DFT results

formula; space group; case; functional; remark; result; lab value
titanium molybdenum sulfide TiMo3S8; #187; -; GFN1-xTB (tight binding); -; DOS within ~0.4 eV of E_F 0.239 states/eV per atom; -
hafnium trisulfide; #11; free-standing 2D crystal, 2 ML; PET-OMat-S+D3(BJ) (machine-learned potential); -; energy of cleavage 0.39 J/m²; -
Hf4AgIn; C2/m; (100) surface, 5.8 Å film; PBE; -; "average distance from each atom to its closest neighbor 2.983 Å; slab thickness d between the centres of the outermost atoms 3.698 Å; minimum interatomic distance 2.974 Å"; -
magnesium cadmium zinc telluride MgCdZn2Te4; #8; (010) face, film thickness 6.6 Å; PBEsol; -; ionization energy 5.33 eV; -
aphthitalite (K3NaS2O8); -; -; PBE+D3(BJ); doubtful: it includes the strain energy of another functional's geometry; ΔH_f -1.98 eV atom⁻¹; -
gallium aluminum arsenide Ga2AlAs3; #8; Se_As center (next to 1 Al and 3 Ga), (001)-oriented, in-plane biaxial strain of -1%, 1 of 15 sites doped; PBEsol; -; "calculated widest DOS gap near the Fermi level E_F 0.793 eV; calculated HOMO-LUMO energy gap ΔE_HL 0.000 eV"; -
IrCo6; C2/m; -; PBE; doubtful: it includes the strain energy of another functional's geometry; ΔH_f 0.06 eV atom⁻¹; -
gallium aluminum nitride Ga2AlN3; #156; -; HSE06@PBE; -; calculated bandgap 3.63 eV; Ga2AlN3 (alloy, P63mc): band gap = 4.09 eV (film, photoluminescence peak)